Hg2SiSe4 [I-4] was studied in r²SCAN, where its magnetic moment equals 0.00 μB/atom.
Within r²SCAN, AlCr3O6 [R-3, no. 148] is found to have a modulus of elasticity in shear of 118 GPa and a Young's modulus (Y) of 301 GPa.
Within r²SCAN+rVV10, Bi2MgTe4 [C2/m] is found to have a density of 6.85 g/cc, a ΔE vs. competing phases of 43 meV/atom and an E_coh of 2.86 eV/atom.
Within r²SCAN, MgBeSi2P4 (100) [I-4, no. 82] is found to have a surface energy of 0.96 J m⁻².
Nb2Be17 [R-3m] was studied in r²SCAN-L, where its saturation magnetic polarisation Js equals 0.00 T and its Fermi-level spin polarization magnitude equals 0.00 %.
Within r²SCAN, SrLaAlO4 [Cmcm, no. 63] is found to have a ΔHf of -3.44 eV/atom.
Within r²SCAN, Sr2RuO4 [Pbam, no. 55] is found to have a ΔHf of -2.27 eV/atom.
Within r²SCAN+rVV10, Ca3CdSe3S [Pm-3m, no. 221] is found to have a ΔHf of -1.93 eV/atom.
GdBi17Sb6Se36 [Pm, no. 6] was studied in HSE, where its computed energy gap equals 1.17 eV.
Within the study of doping limits (r²SCAN+rVV10, against HSE06's band edges), Cs2Cu3InTe4 [Ibam, no. 72] is found to have an E_pin(p-type) − E_VBM of -0.38 eV and a depth of the n-type pinning level below the bottom of the conduction band of 1.15 eV.
Within HSE, Ca3GeS4 [Pmn21, no. 31] is found to have a magnetic moment of 0.00 μB/atom.
Within r²SCAN, ZnSc5Nb6O24 [P-1, no. 2] is found to have a modulus of elasticity in shear of 66 GPa and a Young's modulus (Y) of 175 GPa.
Within a hybrid's calculation of manganese's light (HSE06 ΔSCF on r²SCAN+U's structure, scaled to measurement), SrHfF6 [Fm-3m, no. 225] is found to have a photon energy of Mn(II) emission of 2.49 eV.
Within GGA-PBEsol, Ta6PdBi [Cmcm, no. 63] is found to have an atomic volume of 19.2 Å³ per atom.
CuTcAsO7 [P-1, no. 2] was studied in r²SCAN+U+rVV10, where its energy of exfoliation equals 20.5 meV/Å².
Within B3LYP, Bi5GaSi6O21 [P1, no. 1] is found to have an atomic volume of 14.4 Å³ per atom.
The (131) surface of MnNi2Pt3 [Cmmm] was studied in r²SCAN, where its work function equals 4.87 eV.
Ti5CN3 [R3m] was studied in r²SCAN, where its density equals 5.07 g/cc, its ΔE vs. competing phases equals 38 meV/atom, its E_coh equals 6.63 eV/atom and its total DOS at the Fermi energy equals 0.46 per eV per atom.
Within r²SCAN, Cu2FeS3 [Pnma, no. 62] is found to have a modulus of elasticity in shear of 24 GPa and a Young's modulus (Y) of 64 GPa.
Within LDA, InAlO3 [Pnma] is found to have a modulus of elasticity in shear of 118 GPa and a Young's modulus (Y) of 300 GPa.
Co4AgSb12 [Im-3, no. 204] was studied in r²SCAN, where its magnetic moment equals 0.00 μB/atom.
Within r²SCAN+rVV10, NaAlSiTeSe2S [P1, no. 1] is found to have a bulk modulus B0 of 20 GPa.
Within the study of adsorption in HSE06 (starting from r²SCAN's structures), the (0001) surface of NaZr3O2N2 [R-3m] is found to have a CO adsorption energy (HSE06) of -0.27 eV.
Within r²SCAN (on a learned potential's structures, which DFT didn't relax again where its forces were small, with any size correction from that potential's own relaxations), SrCa2N2 [C2/m] (ion: Ca, by: vacancy, directions: 1) is found to have an activation energy for calcium migration by the vacancy mechanism along the most favourable path of 0.83 eV.
InGa3(BO3)4 [R-3] was studied in r²SCAN+rVV10, where its bulk modulus B0 equals 209 GPa.
Within HSE, Ba2Sr6LaAsS8 [P42/mnm, no. 136] is found to have a computed Eg (direct) of 1.57 eV and a computed Eg (with SOC) of 1.49 eV.
La8ScTi3Ru4O24 [P-1] was studied in r²SCAN, where its site magnetic moment (max.) equals 0.32 Bohr magnetons, its saturation magnetic polarisation Js equals 0.02 T, its Fermi-level spin polarization magnitude equals 93 % and its lowest energy among non-FM spin configurations, referenced to FM equals 9 meV per magnetic atom.
Within r²SCAN, Mn3Zn2N [P4132] (remark: the magnetic order is undecided) is found to have a magnetic moment of 0.00 μB/atom.
Within r²SCAN, CsIr4Al3Ge [P4/nmm, no. 129] is found to have a magnetic moment of 0.00 μB/atom.
Within r²SCAN+U, AlTi3O8 [P-4m2] is found to have a ΔHf of -3.07 eV/atom.
Ga4Hf3O12 [C2/m, no. 12] was studied in HSE, where its computed Eg (direct) equals 5.07 eV.
HgScAlSiO6 [C2, no. 5] was studied in r²SCAN, where its modulus of elasticity in shear equals 50 GPa and its Young's modulus (Y) equals 131 GPa.